Computed values

| formula | symmetry | theory | result | experiment |
|---|---|---|---|---|
| GdPdTe | F-43m | PBE | site magnetic moment (max.) 6.84 μB; J_s 0.00 T; magnitude of the spin polarisation of the Fermi-level density of states 0.0 %; lowest energy among non-FM spin configurations, referenced to FM -7 meV per magnetic atom | - |
| vanadium(III) oxide | C2/c, #15 | r²SCAN+U+rVV10 | magnetic moment 0.00 μ_B/atom | - |
| Gd2Co7-type La2Ni7 | - | r2SCAN | V/N 14.7 A^3/atom | La2Ni7 (P63/mmc): volume = 15.12 Å³/atom (diffraction) |
| CaTaSiO5 | C2/c, #15 | r2SCAN | mass density 5.54 g/cm³; formation energy ΔE_cp relative to the most competing phases 115 meV atom⁻¹; crystal binding energy relative to isolated atoms 6.68 eV per atom | - |
| PbLuCuSe3 | Cmcm, #63 | HSE06 | calculated E_g (direct) 2.15 eV; mass density 7.97 g/cm³; formation energy ΔE_cp relative to the most competing phases 1 meV atom⁻¹ | PbLuCuSe3 (orthorhombic): density = 8.09 g/cm³ (calculated from X-ray cell) |
| Tl3NbTe4 | I-43m, #217 | r²SCAN with spin-orbit coupling | r2SCAN overall share of conduction-band-edge spins along a single axis 33 %; valley splitting energy at the top of the valence band with the r2SCAN meta-GGA 0.000 meV | - |
| Ga2SO2F4(SO4)2 | P1, #1 | r²SCAN+rVV10 | formation energy per atom -1.82 eV per atom | - |
| PdBr2 | P21/c | HSE06 | calculated bandgap 1.56 eV | - |
| hydrogen silsesquioxane | R-3, #148 | r²SCAN+D4 | formation energy per atom -1.93 eV per atom | - |
| AcMn2As2 | I4/mmm, #139 | r2SCAN | mass density 7.47 g/cm³; formation energy ΔE_cp relative to the most competing phases -6 meV atom⁻¹; crystal binding energy relative to isolated atoms 4.08 eV per atom; total DOS at the Fermi energy 0.41 per eV per atom | - |
| silver bismuth sulfide | R-3m, #166 | r²SCAN+D4 | V/N 21.9 A^3/atom | AgBiS2 (P-3m1): volume = 22.79 Å³/atom (diffraction) |
| MgTiNi2Sb2 | R3m | PBE | formation energy per atom -0.54 eV per atom | - |
| YH2Cl | P21/m | r²SCAN+rVV10 | formation energy ΔE_cp relative to the most competing phases 57 meV atom⁻¹ | - |
| ErW2B2 | C2/c | PBE | V/N 15.0 A^3/atom | - |
| CaNi2As2 | P4/nmm, #129 | r2SCAN | incompressibility 110 GPa | - |
| VWO4 | C2/m, #12 | r2SCAN | mass density 7.82 g/cm³; formation energy ΔE_cp relative to the most competing phases -13 meV atom⁻¹; crystal binding energy relative to isolated atoms 6.44 eV per atom; total DOS at the Fermi energy 0.19 per eV per atom | - |
| Sr2GeN2 | P42/mbc | r2SCAN | V/N 18.6 A^3/atom | volume = 18.74 Å³/atom (diffraction) |
| VReBr6 | P31m, #157 | r²SCAN+U | mass density 4.83 g/cm³; formation energy ΔE_cp relative to the most competing phases 14 meV atom⁻¹ | - |
| SrTaF7 | P21/m | r2SCAN | mass density 5.66 g/cm³; formation energy ΔE_cp relative to the most competing phases -102 meV atom⁻¹; crystal binding energy relative to isolated atoms 5.60 eV per atom | - |
| Ba2Mn2O5 | Cmcm, #63 | r²SCAN+U | V/N 14.7 A^3/atom | - |
| RbSnClF2 | Cm, #8 | rev-vdW-DF2 | magnetic moment 0.00 μ_B/atom | - |
| Ag2ZrCl6 | P-31c, #163 | DD-r²SCANH with spin-orbit coupling | calculated bandgap 4.38 eV | - |
| RbPrTe4 | P4/nbm, #125 | PBE | formation energy per atom -0.96 eV per atom | - |
| LaIrTe | P213, #198 | PBE | formation energy per atom -0.86 eV per atom | - |